First-principles data

r²SCAN+U predicts that CrZn2F6 in P21/c, #14 has a dE_g/dP of -25.8 meV/GPa, a calculated volume deformation potential of the band gap a_V of 1.36 eV, a calculated hydrostatic deformation potential of the lowest direct gap (dE/d ln V) of 1.38 eV, a d ln M/d ln V of 0.03 and a B of 52.7 GPa. r²SCAN predicts that Ag3GeF7 in Cm has a dE_g/dP of -32.3 meV/GPa, a calculated volume deformation potential of the band gap a_V of 1.30 eV, a calculated hydrostatic deformation potential of the lowest direct gap (dE/d ln V) of 1.08 eV and a B of 40.3 GPa. r²SCAN predicts that PdBi2O4 in P4/ncc, #130 has a dE_g/dP of -0.2 meV/GPa, a calculated volume deformation potential of the band gap a_V of 0.01 eV, a calculated hydrostatic deformation potential of the lowest direct gap (dE/d ln V) of -0.45 eV and a B of 55.3 GPa. r²SCAN+rVV10 predicts that CdC2O4·3H2O in P-1, #2 has a dE_g/dP of -36.3 meV/GPa, a calculated volume deformation potential of the band gap a_V of 1.05 eV and a B of 28.9 GPa. r²SCAN+U gives SrNi2(AsO4)2 in R-3 a dE_g/dP of 24.1 meV/GPa, a calculated volume deformation potential of the band gap a_V of -1.45 eV, a calculated hydrostatic deformation potential of the lowest direct gap (dE/d ln V) of -1.45 eV, a d ln M/d ln V of 0.00 and a B of 60.2 GPa. In the lab, AlH3 (R-3c) shows a bulk modulus of 40 GPa (synchrotron powder XRD under pressure). r²SCAN predicts that γ-AlH3 has a dE_g/dP of 58.9 meV/GPa, a calculated volume deformation potential of the band gap a_V of -2.77 eV, a calculated hydrostatic deformation potential of the lowest direct gap (dE/d ln V) of -2.75 eV and a B of 47.0 GPa. r²SCAN+rVV10 predicts that C13H13AgN2O2S in P-1 has a dE_g/dP of -116 meV/GPa, a calculated volume deformation potential of the band gap a_V of 1.49 eV, a calculated hydrostatic deformation potential of the lowest direct gap (dE/d ln V) of 0.16 eV and a B of 12.9 GPa. r²SCAN+rVV10 predicts that Nb2AgF12 in P-1, #2 has a dE_g/dP of -59.3 meV/GPa, a calculated volume deformation potential of the band gap a_V of 1.20 eV, a calculated hydrostatic deformation potential of the lowest direct gap (dE/d ln V) of 1.21 eV, a d ln M/d ln V of 0.03 and a B of 20.3 GPa.